Computed values

Cs4Au4Se2TeS [Imm2, no. 44] by DFT (r2SCAN) → hole mass (harmonic mean over directions) 0.793 m_e
gamma′-GaSe, at a pressure of 1 GPa by PET-OMAD-S+D3(BJ) (machine-learned potential) → volume 22 Å³ per atom [lab value: GaSe (P63/mmc) at ambient pressure: volume = 24.24 Å³/atom (diffraction)]
Li4AuCl3 [Pm-3m] by PET-MAD-S 1.6 (machine-learned potential) → shear modulus (Hill average) 19.57 GPa, Young's modulus (Hill average) 48.84 GPa, elastic constant C11 59.02 GPa, elastic constant C12 18.92 GPa, elastic constant C44 19.26 GPa, Poisson's ratio (Hill average) 0.248
rock-salt HfC [Fm-3m, no. 225], +3% equibiaxial strain in (111) by DFT (r2SCAN) → lowest optical phonon at the zone centre (negative if imaginary) 358.6 cm⁻¹
BaPtGe3 [I4mm] by PET-MAD-S 1.6 (machine-learned potential) → volume 22 Å³ per atom [lab value: volume = 21.31 Å³/atom (293 K, diffraction)]
Ag2SiO3 [P21/c, no. 14] by mTASK → calculated band gap 1.4 eV
Ba2SbH [P4/nmm] by DFT (LDA) → hole mass (harmonic mean over directions) 0.236 m_e
GaAl2SbP2 [Cm, no. 8] by hybrid DFT (HSE06) (remark: doubtful) → mean electron mass 0.34 electron masses